| compound | space group | theory | volume [Å³/atom] | measured |
|---|---|---|---|---|
| PbI2 | P21/c | PBE | 44 | PbI2 (R-3m): volume 41.84 Å³/atom (diffraction) |
| ZrFe3Ba4O12 | P4/mmm | r²SCAN | 13 | - |